According to PET-OMat-S (machine-learned potential), CsCuN2V (space group P-4m2) has a lowest optical phonon at the zone centre (negative if imaginary) of 43.45 cm⁻¹.
At the GLLB-SC level, Ge4SSe3 (space group Pm) (-1% isotropic strain within the (001) plane) shows a theoretical band gap of 1.14 eV. In experiments on GeS0.25Se0.75 (alloy, Pnma), the band gap is 1.27 eV (nanostructure, diffuse reflectance).
At the MEAM (force field) level, Fe2Co3Ni2 (space group I4mm) shows a shear modulus (Hill average) of 75.06 GPa, a Young's modulus (Hill average) of 198.9 GPa, an elastic constant C11 of 315.7 GPa, an elastic constant C12 of 96.91 GPa, an elastic constant C13 of 156.7 GPa and an elastic constant C33 of 255.9 GPa.
At the LDA (VWN) level, GaAlN2 (space group P3m1) shows a theoretical smallest direct gap of 2.901 eV.
At the PBE level, PbSe2Sn (space group R-3m) shows a density of 6.940 g/cm³, a mean distance to the nearest neighbour of 3.055 Å, a lattice constant a of 4.341 Å, a lattice constant c of 21.28 Å and a mean distance from the Se site to its 6 nearest neighbours of 3.071 Å.
At the PBEsol level, InAlPAs (space group P3m1) shows a lattice constant a of 4.079 Å, a lattice constant c of 6.695 Å, a density of 4.265 g/cm³, a mean distance to the nearest neighbour of 2.436 Å, a shortest distance from In to its first shell of neighbours of 2.523 Å and a longest distance from In to its first shell of neighbours of 2.633 Å.
According to PBE, PtSiZr (space group F-43m) has a static permittivity of 20.4.
At the RPBE level, GaSb (space group I-4m2) (-0.75% uniaxial strain along [110]) (remark: without LO-TO splitting) shows a top optical phonon of 128 cm-1. Measurements on unstrained GaSb (zinc blende, F-43m) find a highest zone-centre phonon of 225.6 cm⁻¹ (Raman scattering).